crystal, symmetry, case, method, V/N [Å^3/atom], experiment
LuInSe2, R3m, +1% biaxial strain in the (0001) plane, DFT (PBEsol), 26.6, -
W2CuRh, "Pmm2, #25", -, HSE12, 14.1, -
TiTeSe, "Cm, #8", -, DFT-LDA, 23.1, -
TiW3, "P4/mmm, #123", -, OFR2, 15.6, -
LaAuGa6, "P4/mmm, #123", P = 5 GPa, TM, 18.3, -
Ti4Si3Pd, "P4/mmm, #123", -, DFT (PBEsol), 14.2, -
Cu2TiAs2, "P-3m1, #164", -, r2SCAN meta-GGA, 16.0, -
ScCu4In, "F-43m, #216", -, r2SCAN meta-GGA, 14.4, -
NbRuAs, "F-43m, #216", -, PET-OMat-S+D3(BJ) (machine-learned potential), 17.3, -
TaAl2F8, "C2/m, #12", -, rVV10, 16.5, -
SrPd2SiP, I4mm, -, DFT-LDA, 17.2, -
ScHfZnSn, P4mm, -, r2SCAN+rVV10, 19.9, -
zinc-blende beryllium selenide, -, -, DFT (PBEsol), 16.9, -
InAl2B2N5, "Imm2, #44", -, MACE-MPA-0+D3(BJ) (machine-learned potential), 9.1, -
Au3Ag, "Pmm2, #25", P = 3 GPa, EAM (force field), 16.6, -
GaAl4N5, I4/m, at 4 GPa, DFT (PBEsol), 8.4, -
ReSTe, F-43m, -, PET-OMat-S (machine-learned potential), 21.8, "volume 21.11 Å³/atom (296 K, diffraction)"
Cu2Al3, P-3m1, +2% uniaxial strain along [11-20], PET-MAD-S 1.6 (machine-learned potential), 14.7, -
Sc3C2, "P-3m1, #164", -, DFT (PBEsol), 16.1, -
Ca3PbS4, "P4/mmm, #123", P = 2 GPa, r2SCAN meta-GGA, 23.4, -
Si2TeS3, C2, -, DFT-LDA, 23.7, -
PbGe8C, "R3m, #160", -, PET-OMAD-S (machine-learned potential), 22.0, -
Mo6BGe2, "P-31m, #162", -, r2SCAN meta-GGA, 16.6, -
CuGa3P2Se2, "P-4m2, #115", -, DFT (PBEsol), 20.8, -
CdZnS2, "P-4m2, #115", P = 1 GPa, rVV10+U, 22.5, -
GeTe3, "P4/mmm, #123", -, HSE06 hybrid DFT, 29.5, -
Ru2PtNi, "Cmmm, #65", under biaxial strain of +1.6% in the (100) plane, AM05, 13.3, -
SrEuAu2P2, "Imm2, #44", -, DFT (PBEsol), 21.8, -
MoSnO4, "P213, #198", under biaxial strain of +3% in the (001) plane, r2SCAN+SOC, 17.2, -
Ni3CuSi2, "P6/mmm, #191", -, r2SCAN meta-GGA, 12.7, -
Rh, P63/mmc, +1% biaxial strain in the (0001) plane, vdW-DF2, 15.6, unstrained Rh (Fm-3m): volume 13.75 Å³/atom (diffraction)
L10 TaIr, -, -, mBEEF, 15.3, TaIr (Pmma): volume 15.47 Å³/atom (diffraction)